Compound, Space group, Case, Method, Volume [Å3/atom], measured
O3 Y2, Pbcn, -, SevenNet-0 (machine-learned potential), 14.5, O3 Y2 (Ia-3): volume = 14.81 Å³/atom (diffraction)
SnGe2C, R3m, -2% biaxial strain in the (0001) plane, DFT (r2SCAN), 18.7, -